Computed values

Crystal & Space group & Method & Remark & Result & lab value \\
\hline
Ba2HfTiO6 & Fm-3m & HSE06 & - & calculated lowest direct bandgap 3.99 eV & - \\
Ag$_{2}$HgSe$_{2}$SnTe$_{2}$ & C2 & HSE06 & - & calculated lowest direct bandgap 0.45 eV & - \\
Ho$_{2}$MnNiO$_{6}$ double perovskite & - & r2SCAN+U & 4f levels left out & calculated lowest direct bandgap 2.36 eV; calculated E$_{g}$ (with SOC) 2.13 eV & - \\
GdWO$_{4}$Br (gadolinium bromotungstate) & P-1 & r2SCAN+U & - & calculated lowest direct bandgap 3.09 eV & - \\
CsF$_{2}$Na & P4/nmm & HSE06 & - & calculated lowest direct bandgap 8.08 eV & - \\
GeRb$_{2}$S$_{3}$ & C2/m & HSE06 & - & calculated lowest direct bandgap 3.49 eV; calculated E$_{g}$ (with SOC) 3.41 eV & - \\
AlIn$_{3}$P$_{4}$ & I-42m & HSE06 & - & calculated lowest direct bandgap 1.99 eV & AlIn3P4 (alloy, P63mc): band gap = 2.05 eV (nanostructure, 300 K, cathodoluminescence) \\
C2 Dy1 K1 O6 & C2/c & HSE06 & 4f levels left out & calculated lowest direct bandgap 6.29 eV & - \\